First-principles data

Crystal & Space group & System & Theory & Remark & Volume per atom [Å3/atom] & expt. \\
\hline
YZrSn2 & Pm & - & r²SCAN+SOC & - & 25.1 & - \\
AgCaPdY & F$\bar{4}$3m, cubic & - & DFT (LDA) & - & 21.0 & - \\
potassium sulfhydrate (KHS) & P2$_1$/m, monoclinic & biaxial ε$_∥$ = +2.4%, (001) plane & DFT-r2SCAN & - & 24.1 & - \\
L12 Ni$_3$Pt & Pm$\bar{3}$m, cubic & - & MACE-MPA-0 (machine-learned potential) & - & 12.2 & - \\
hafnium(II) chloride (HfCl$_2$) & R3m, rhombohedral & - & HSE06+D3 & - & 20.9 & - \\
As$_2$Ca$_2$PSr & Amm2, orthorhombic & - & TM & - & 26.6 & - \\
L12 Rh$_3$Ta & - & +1.2% uniaxial strain parallel to [001] & r²SCAN+rVV10 & - & 14.5 & unstrained Rh3Ta (Pm-3m): volume = 14.38 Å³/atom (diffraction) \\
Ba$_2$LaO$_6$Ru & R$\bar{3}$, rhombohedral & biaxial ε$_∥$ = +1.5%, (0001) plane & DFT-HSE06 & not the ground state & 15.7 & unstrained Ba2LaO6Ru (P-1): volume = 15.59 Å³/atom (diffraction) \\
BC8 elemental silicon & - & +2.4% uniaxial strain parallel to [111] & DFT-PBEsol & - & 18.2 & unstrained Si (Ia-3): volume = 18.26 Å³/atom (diffraction) \\
sellaite (magnesium difluoride) & - & starting from orthorhombic Pnnm & DFT-r2SCAN & - & 10.7 & volume = 10.88 Å³/atom (diffraction) \\
AlFe$_4$Si$_2$V & R$\bar{3}$m, rhombohedral & - & r²SCAN+rVV10 & - & 10.6 & - \\
SrAuIn2Ge & I4mm & -0.5% uniaxial strain along [110] & r²SCAN+SOC & - & 24.4 & - \\